GaAl5As4Sb2 (P3m1, #156) by DFT (r2SCAN) → volume 25.0 Å^3/atom
Ta4Co7Ag (R-3m, #166) by hybrid DFT (HSE06) → calculated bandgap energy 0.00 eV
monoclinic SrBiO3, +1.5% (010) biaxial strain by DFT (r2SCAN) (remark: doubtful) → directional harmonic mean hole mass ⟨1/m_h*⟩⁻¹ 0.941 m_e
SrAuGe2 (Cmcm, #63), -1% (001) biaxial strain by DFT (r2SCAN) → volume 22.8 Å^3/atom
AgNi2VS4 (P-42m, #111), +2% (001) biaxial strain by DFT-PBEsol → cell length a 5.363 Å, c-axis length 5.620 Å, ρ 4.155 g cm⁻³, mean distance to the closest neighbouring atom 2.245 Å, minimum first-shell distance around Ni 2.215 Å, longest Ni bond length in the first coordination shell 2.215 Å
SrPbCl6 (R-3m, #166), in the unit cell of SrPtCl6 by HSE06+D3 (remark: doubtful: it relaxed to a cell whose proportions differ from the given one's by over 8%) → calculated direct band gap 2.319 eV, directional harmonic mean hole mass ⟨1/m_h*⟩⁻¹ 0.553 m_e
Mg3Pb4S7 (R-3m, #166), under 6 GPa by DFT (r2SCAN) → calculated bandgap energy 0.00 eV
C8H7BrO2 (P-1, #2), under 2 GPa by rVV10 (remark: doubtful: the cell isn't fully relaxed) → CBM effective mass 5.72 m_e
CuInSn (F-43m, #216), +2% uniaxial strain parallel to [100] by PET-MAD-S 1.6 (machine-learned potential) → energy relative to the unstrained structure 1.266 meV per atom, uniaxial tensile stress (negative in compression) 0.986 GPa
Ti3Ta2AlC2 (P3m1, #156), in the unit cell of Zr3Ta2AlC2 by DFT (r2SCAN) (remark: doubtful) → maximum spin magnetic moment on a single atom 1.142 μB
ordered Co3Al0.5Ga0.5 (P4/mmm, #123), biaxially strained by +1.5% in the (110) plane, cell otherwise fixed by rMS-RPBEl → average DOS within approximately ±0.2 eV of the Fermi level 0.683 states/eV per atom, spin polarization near the Fermi level -47.50 %, maximum spin magnetic moment on a single atom 1.665 μB
C14H18Ag2Cl4N2 (C2/m, #12) by HSE06+D3 → volume 11.5 Å^3/atom
C5H5Cl3Ti (P21/m, #11), under 1.5 GPa by r2SCAN+D3(BJ) → volume 12.8 Å^3/atom [experimental value: C5H5Cl3Ti (P21/m) at ambient pressure: volume = 14.71 Å³/atom (296 K, diffraction)]
PbN3I (P21/m, #11) by DFT (r2SCAN) → average distance from the I site to its 16 nearest neighbors 3.620 Å
AsSeBr (P3m1, #156) by PET-OMat-S+D3(BJ) (machine-learned potential) → enthalpy of formation -0.40 eV per atom
Ta3CrAl2C2 (P3m1, #156) by RPA@r2SCAN (remark: doubtful: it includes the strain energy of another functional's geometry) → enthalpy of formation -0.48 eV per atom